Computed values

beta-Li3PO4 by PBE => mean atomic volume 9.9 Å³/atom; vs lab value: volume 9.72 Å³/atom (diffraction)